Calculated properties

Task: estimate the r²SCAN result for rhombohedral Cs1 Lu1 S2 in R-3m (remark: without LO-TO splitting).
Answer: highest optical phonon frequency at Γ 284 cm^-1

Task: estimate the r2SCAN, from the optical spectrum result for orthorhombic Al1 Ga1 Sr1 in Pnma.
Answer: conduction-electron plasma energy 2.19 eV

Q: What does r2SCAN+rVV10 give for tetragonal Be1 Cl4 Ra1 in I41/a?
A: The net magnetization is 0.0 μB per atom.

Task: estimate the HSE result for rhombohedral Cs2 O3 Pb2 in R-3m.
Answer: net magnetization 0.0 μB per atom

Task: estimate the DD-r2SCANH with spin-orbit coupling result for orthorhombic O6 Sc2 W1 in P212121.
Answer: Eg^dir − Eg (DD-r2SCANH) 0.05 eV

Q: What does r2SCAN+rVV10 give for rhombohedral Cd1 I2 in R-3m (remark: without LO-TO splitting)?
A: The highest optical phonon frequency at Γ is 150 cm^-1.

Q: What does HSE give for Ba2ZnMoO6 in P4/mmm?
A: The formation energy is -2.2 eV per atom.

Task: estimate the r²SCAN result for triclinic B1 C57 Cd1 Na7 in P1.
Answer: net magnetization 0.0 μB per atom

Q: What does r2SCAN with independent particles and HSE06's gap, at long wavelengths give for BiScKr2F6 in Fm-3m (gap: HSE06, wavelength: 193, thickness: 500)?
A: The index of refraction n(λ → ∞) at the independent-particle level is 1.67 and the Δn(ω→0) in the IPA is 0.000.

Q: What does HSE give for orthorhombic K2 Mg3 P4 Si1 in C222?
A: The calculated band-gap energy is 2.0 eV.

Q: What does r²SCAN give for hexagonal As1 B1 Nb2 in P63/mmc?
A: The formation energy is -0.8 eV per atom.

Task: estimate the r²SCAN result for cubic Al1 Au2 La1 in Fm-3m.
Answer: calculated band-gap energy 0.0 eV

Q: What does r²SCAN give for LuMgCo2B8 in Amm2?
A: The G-modulus is 168.2 GPa and the elastic modulus is 398 GPa.

Task: estimate the r²SCAN result for trigonal Nd2 O9 Ti3 in P-3c1 (remark: 4f moments left out).
Answer: net magnetization 0.0 μB per atom

Q: What does r²SCAN give for RaBeO2 in Cmce?
A: The volume per atom is 14 Å^3/atom.

Task: estimate the r²SCAN result for spinel MgIn2Se4.
Answer: electron–phonon contribution to dE_g/dT near 300 K (r2SCAN phonons, no thermal expansion) -0.447 meV/K

Q: What does r2SCAN+rVV10 give for monoclinic Br1 Cl1 O1 V1 in C2 (remark: or more)?
A: The heaviest principal electron mass is 50 m₀ and the maximum eigenvalue of the hole effective-mass tensor is 50 m₀.

Q: What does r²SCAN give for hexagonal Ac1 Ag1 Pb1 in P63mc?
A: The net magnetization is 0.0 μB per atom.

Q: What does the Bethe-Salpeter equation (on r2SCAN's bands) give for hexagonal Br1 O6 P4 Rb1 in P6/mmm?
A: The lowest singlet exciton binding energy from the Bethe–Salpeter equation is 0.637 eV, the energy separation from S1 to the first bright excitonic state is 0.000 meV, the splitting between the lowest singlet and the first non-dark singlet is 0.000 meV, the total oscillator strength of the first bright excitonic transition is 5.93 per nm³ and the lowest bright exciton oscillator strength for optimally polarised light is 8.9 per nm³.

Task: estimate the r²SCAN result for LiNi2Ga3 in P-3m1.
Answer: G-modulus 57 GPa and elastic modulus 148 GPa

Q: What does self-consistent phonons (a learned potential corrected by r2SCAN, on DFT's structure as the potential relaxed it when warm) give for cubic Ag1 Ba1 H3 in Pm-3m (temperature: 100)?
A: The onset temperature of phonon stability (SCPH, ML potential corrected to r²SCAN) is 0.0 K.

Q: What does GGA-PBEsol give for rhombohedral Al1 F6 Na3 in R3?
A: The volume per atom is 12 Å^3/atom.
Experiment gives Al1 F6 Na3 (P21/c) a volume of 11.75 Å³/atom (diffraction).

Q: What does r²SCAN give for RbKTa2O6 in P4/mmm?
A: The mass per unit volume is 7.46 g/cc, the energy above the convex hull of competing phases is 11 meV/atom and the energy of cohesion is 6.33 eV per atom.

Task: estimate the r2SCANh result for orthorhombic I1 In1 in Cmcm.
Answer: calculated direct band gap 2.06 eV and mass per unit volume 5.25 g/cc
Measurements on it find a density of 5.32 g/cm³.